Calculated properties

Experimentally, WTe2 (Pmn21) has a formation enthalpy of -38 kJ/mol, or -0.131 eV/atom (single crystal, 298.15 K, fluorine combustion calorimetry).
Task: estimate the PBEsol result for orthorhombic WTe₂ in Pmn2₁.
Answer: ΔH_f -0.1 eV/atom

Q: What does r2SCAN give for orthoferrite YFeO₃?
A: The ΔH_f is -2.8 eV/atom.

In the lab, SmFeO3 (Pnma) shows a formation enthalpy of -1355 kJ/mol (298.15 K, solid-state electrochemical cells and DSC).
Q: What does r2SCAN give for orthoferrite SmFeO₃ in Pnma?
A: The ΔH_f is -2.8 eV/atom.

Task: estimate the BLYP result for L21 Ru₂TiGe.
Answer: ΔH_f -0.6 eV/atom